First-principles data

Experiment gives HfO2 (monoclinic, P21/c) a smallest direct gap of 5.61 eV (powder, 300 K, diffuse reflectance). Experiment gives HfO2 (tetragonal, P42/nmc) a density of 10.1 g/cm³. Within HSE06, HfO2 (hafnium(IV) oxide) (Pbcn) is found to have a computed minimum direct energy gap of 6.45 eV, a ρ_calc of 9.49 g/cm3 and an E_compound − E_competing phases of 22 meV/atom. In the lab, AgI (wurtzite, P63mc) shows a band gap of 2.8 eV (300 K). AgI (silver monoiodide) (P3221) was studied in r2SCAN+D4, where its computed minimum direct energy gap equals 1.76 eV.